Simulation summary

1. ZrPtSe4 (space group P2/m), 2D sheet, 2 layers: PBE+D3(BJ) (remark: doubtful: the cells may differ in a second way, such as a distortion that only some of them made, so their differences needn't come from the stated change) ionization potential (IP) 5.3 eV
2. α-gallium germanium telluride, neutral copper interstitial defect (Cu_i), 24-atom cell, from the pure elements: PBE+D3(BJ) ΔEf 1.4 eV
3. cadmium metastannate(001) slab (space group C2/m), 21.1 Å film: DFT (PBEsol) computed minimum direct band gap 0.905 eV [lab value: bulk CdSnO3 (Pnma): band gap = 3.0 eV (powder)]
4. nickel oxide (space group I4/mmm), iron atom occupying a nickel lattice site (Fe_Ni), under +2.4% of biaxial strain in the (001) plane, 25% Fe: vdW-DF (remark: not the ground state) density of states N(E) averaged over approximately EF ± 0.4 eV 0.714 states/eV per atom, electron spin polarization in an energy window around EF -71.04 %, net spin magnetisation per cell 9.928 μ_B, maximum atom-resolved spin moment 3.856 μ_B
5. ordered CdTe0.125S0.375Se0.5 (space group R3m): DFT (PBEsol) E_f -0.5 eV per atom
6. SnCSi6 (space group R3m), antimony atom occupying a carbon lattice site (Sb_C), 1 in 4: LAK density of states N(E) averaged over approximately EF ± 0.4 eV 0.110 states/eV per atom
7. WSnS2Te2 (space group Imm2), (110) surface, 16.1 Å film: DFT (PBEsol) density of states N(E) averaged over approximately EF ± 0.2 eV 0.273 states/eV per atom
8. Bi8Te3Se3 (space group C2/m): HSE06 hybrid DFT computed band-gap energy 0.0 eV
9. Ni3Ge2(11-20) slab (space group P-6m2), 7.7 Å film: PET-OMat-S (machine-learned potential) surface formation energy 1.2 J m-2
10. Cr3TaCN3 (space group P3m1): DFT (PBEsol) a 2.763 Å, length of lattice vector c 10.56 Å
11. ordered In0.6Al0.4As (space group Imm2): DFT (PBEsol) effective mass of electrons 0.03 mₑ
12. HfZr2S6(11-20) slab (space group P-3m1), 9.4 Å film: r2SCAN meta-GGA ionization potential (IP) 5.4 eV
13. ordered Hf0.5Zr0.5N (space group R-3m), neutral antisite hafnium on the zirconium sublattice (Hf_Zr), 28-atom cell, from the pure elements: PET-OMAD-S (machine-learned potential) ΔEf 0.1 eV
14. Si6GeC5 (space group P31m), neutral hydrogen interstitial defect (H_i), 36-atom cell, from the pure elements: DFT-LDA (remark: doubtful: it includes the strain energy of another functional's geometry) ΔEf 1.9 eV
15. TiVSi4 (space group Amm2), (010) surface, 6.9 Å film: DFT (PBEsol) workfunction 4.6 eV
16. WAlAs(110) slab (space group I4mm), 11.6 Å film: DFT (PBEsol) average nearest-neighbor distance 2.598 Å, extent of the slab's atomic coordinates along the surface normal 9.527 Å, shortest nearest-neighbor distance 2.513 Å